First-principles data

Q: What does PBEsol give for Ti4MnSe8 (space group #12)?
A: The E_f is -1.09 eV per atom.

Q: What does PET-MAD-S 1.6 (machine-learned potential) give for BaOsGeO6 (space group #149) (+3.6% shear strain between [1-100] and [11-20])?
A: The ΔE vs. the undeformed cell is 1.933 meV per atom and the τ_shear is 1.096 GPa.

Task: estimate the LDA result for TeO2 (space group Ima2).
Answer: computed E_g^dir 2.860 eV
Experiment gives TeO2 (alpha-TeO2 (paratellurite), P41212) a smallest direct gap of 3.79 eV (powder, diffuse reflectance spectroscopy).

Task: estimate the r²SCAN result for AlTa3 (space group #71).
Answer: V/N 17.6 Å3/atom

Q: What does PBEsol give for Y6Ga2N (space group #225) (remark: without LO-TO splitting)?
A: The highest phonon wavenumber at q = 0 (without LO–TO splitting) is 439 1/cm.

Q: What does r²SCAN+D3(BJ) give for InPO (space group C2/m)?
A: The CBM effective mass is 0.25 m_0.

Task: estimate the PBEsol+D3 result for SeBr3 (space group #8).
Answer: computed band gap E_g 1.46 eV

Task: estimate the r²SCAN+rVV10 result for NbHfPt2Te8 (space group #12).
Answer: average distance from the Te site to its 3 nearest neighbors 2.768 angstrom